## Mg₃FeB₈ in Cmmm
DFT-PBE results
formation energy from the elements: -0.11 eV per atom

## rock salt indium(III) nitride, fixed HfN cell
DFT-PBEsol results
remark: doubtful
calculated bandgap: 0.77 eV
observed: unstrained InN (P63mc): band gap = 0.71 eV (10 K)

## ZrVCoSi₂ in I4̄m2
DFT-PBEsol results
total magnetic moment per atom: 0.37 Bohr magnetons per atom

## cubic perovskite barium ruthenium trioxide in Pm3̄m
AM05 results
total magnetic moment per atom: 0.21 Bohr magnetons per atom
observed: saturation moment per atom = 0.16 μB (3C cubic perovskite)

## B₇N₄P₃ in R3m
PET-MAD-S 1.6 (machine-learned potential) results
cell volume per atom: 8.3 Å³/atom

## InGaPAs in Cm, (001)-plane biaxial strain: -2.25%
DFT-PBE results
cell volume per atom: 24.3 Å³/atom

## Mn₂Co₂OF₆ in Fd3̄m
PBE+U results
formation energy from the elements: -2.39 eV per atom

## TiMoCoAl5 in P4/mmm
DFT-PBE results
cell parameter a: 3.745 angstrom
cell parameter along the c axis: 8.381 angstrom
ρ: 4.771 g/cm³
nearest-neighbor distance averaged over all atoms: 2.648 angstrom
shortest Mo nearest-neighbour distance: 2.648 angstrom
distance from Mo to its farthest first-shell neighbor: 2.862 angstrom